Calculated properties

MoCoIr (space group Imma) by vdW-DF-cx (remark: doubtful: the smearing may have much effect on the result) -> spin polarization around the Fermi energy -25.96 %, highest spin moment of any atom 0.727 μB
Fe3Ni3Si2 (space group Pmmm) by PBEsol -> DOS within ~0.2 eV of EF 0.663 states/eV per atom, spin polarization around the Fermi energy -55.87 %, highest spin moment of any atom 2.134 μB
Cd4SeTe3 (space group P3m1) by PBEsol -> electron band mass 0.05 m_0
Hf4NbTa5Si6 (space group P3) by PET-OMAD-S (machine-learned potential) -> heat of formation -0.69 eV atom⁻¹
PdSeS (space group Pca21), under biaxial strain of -2% in the (001) plane by rev-vdW-DF2 -> strain-induced change in total energy 5.920 meV atom⁻¹, mean in-plane stress σ∥ (positive = tensile) -2.562 GPa
NbZrCN (space group P4/mmm), ε_[100] = -1.5%, uniaxial by LDA -> atomic volume 11.2 Å³/atom
Pt (space group Im-3m) by r²SCAN -> DOS within ~0.2 eV of EF 0.913 states/eV per atom, avg. Fermi velocity vF 7.275 10⁵ m/s
HfZrSn2Se8, two-dimensional crystal, biaxial in-plane strain ε = +1.5% by LDA (VWN) (remark: doubtful) -> DOS within ~0.2 eV of EF 0.203 states/eV per atom
In2B3N3P2 (space group Cm), at p = 5 GPa by GLLB-SC -> theoretical minimum direct band gap 1.381 eV
ScGaBiAlO6 (space group R3) by PBE -> heat of formation -2.29 eV atom⁻¹
delta-niobium(III) nitride, at the lattice parameters of HfN by PBE -> bulk elastic modulus 216 GPa; vs observed: NbN (Fm-3m): bulk modulus = 319 GPa (on a polycrystal)
HP3-silicon(IV) sulfide by PBEsol -> lowest ω_opt(Γ) (< 0 if imaginary) 115.6 cm^-1, average high-frequency dielectric constant 5.490, directionally averaged long-wavelength refractive index 2.343, extraordinary minus ordinary refractive index 0.028
yavapaiite-type BaMoP2O8 by r²SCAN+rVV10 -> total magnetic moment per atom 0.17 μB per atom
GeSiN2O (space group Cc), biaxially strained by +3% in the (010) plane, cell otherwise fixed by HSE06@PBE -> theoretical minimum direct band gap 4.771 eV
Ba2InSbSe5 (space group Cmc21), +1.5% uniaxial strain along [001] by PBE0@PBE -> theoretical minimum direct band gap 2.662 eV
SnCdSeTe (space group R3m), at the lattice parameters of SnGeSeTe by LDA -> lowest ω_opt(Γ) (< 0 if imaginary) 67.78 cm^-1